Calculated properties

Q: What does PBE0-1/3 give for a neutral La vacancy in rhombohedral LaF<sub>2</sub>I (space group R-3m, No. 166) (32-atom cell)?
A: The calculated largest eigenvalue gap in the neighborhood of the Fermi level is 3.004 eV, the calculated E<sub>gap</sub> (HOMO-LUMO) is 0.000 eV, the total magnetic moment per cell is 1 μ_B and the maximum spin magnetic moment on a single atom is 0.247 μ_B.

Task: estimate the PBEsol result for a Br-on-As substitution in zinc-blende AlAs (space group F-43m, No. 216) (1 in 27).
Answer: calculated largest eigenvalue gap in the neighborhood of the Fermi level 1.360 eV and calculated E<sub>gap</sub> (HOMO-LUMO) 0.042 eV
Experimentally, undoped AlAs (F-43m) has a band gap of 2.16 eV.

Q: What does rev-vdW-DF2 give for Se substituting for Bi in rhombohedral Bi2Te3 (space group R-3m) (12.5% Se)?
A: The calculated largest eigenvalue gap in the neighborhood of the Fermi level is 0.282 eV and the calculated E<sub>gap</sub> (HOMO-LUMO) is 0.000 eV.
In the lab, undoped Bi2Te3 (rhombohedral tetradymite, R-3m) shows a band gap of 0.13 eV (earlier experiments).

Task: estimate the DD-r2SCANH result for Hg substituting for Zn (site 1 of 4) in BeZn7Te8 (space group Amm2) (1 in 14).
Answer: calculated largest eigenvalue gap in the neighborhood of the Fermi level 2.370 eV and calculated E<sub>gap</sub> (HOMO-LUMO) 2.370 eV

Task: estimate the r2SCAN0 result for an I-on-Cl substitution (next to 1 Ag) in tetragonal Cs<sub>2</sub>AgAuCl<sub>6</sub> (space group I4/mmm, No. 139) (1 in 24) (remark: doubtful).
Answer: calculated largest eigenvalue gap in the neighborhood of the Fermi level 2.178 eV

Q: What does HSE06 give for a Se-on-Br substitution (4-fold site) in monoclinic Cs<sub>2</sub>Li<sub>3</sub>Br<sub>5</sub> (space group C2/m, No. 12) (1 in 15)?
A: The calculated largest eigenvalue gap in the neighborhood of the Fermi level is 2.625 eV, the calculated E<sub>gap</sub> (HOMO-LUMO) is 1.968 eV, the total magnetic moment per cell is 1 μ_B and the maximum spin magnetic moment on a single atom is 0.532 μ_B.

Task: estimate the r2SCAN+D3(BJ)-ATM result for a neutral Cu interstitial in NaRa2O6At (space group Fm-3m) (30-atom cell).
Answer: calculated largest eigenvalue gap in the neighborhood of the Fermi level 2.591 eV and calculated E<sub>gap</sub> (HOMO-LUMO) 0.000 eV

Task: estimate the CAM-B3LYP result for beta-Mg<sub>2</sub>Si.
Answer: calculated largest eigenvalue gap in the neighborhood of the Fermi level 3.139 eV and calculated E<sub>gap</sub> (HOMO-LUMO) 3.139 eV
As measured, it has a band gap of 0.77 eV (extrapolated to 0 K).

Q: What does LDA+U give for a Zn-on-vanadium substitution in orthorhombic MgVO<sub>3</sub> (space group Cmcm, No. 63) (25% Zn) (remark: doubtful)?
A: The calculated largest eigenvalue gap in the neighborhood of the Fermi level is 1.902 eV.

Task: estimate the r2SCAN result for InAl3Sb4 (space group P-4m2).
Answer: calculated largest eigenvalue gap in the neighborhood of the Fermi level 1.288 eV and calculated E<sub>gap</sub> (HOMO-LUMO) 1.288 eV

Q: What does HSE06 give for a Se-on-S substitution (next to 4 Zn) in trigonal MgZn<sub>2</sub>S<sub>3</sub> (space group P31m, No. 157) (1 in 18)?
A: The calculated largest eigenvalue gap in the neighborhood of the Fermi level is 3.662 eV and the calculated E<sub>gap</sub> (HOMO-LUMO) is 3.662 eV.

Task: estimate the HSE06 result for a F-on-O substitution (site 1 of 5) in monoclinic CoC<sub>14</sub>N<sub>2</sub>H<sub>18</sub>O<sub>5</sub> (space group Pm, No. 6) (1 in 5) (remark: doubtful).
Answer: calculated largest eigenvalue gap in the neighborhood of the Fermi level 2.002 eV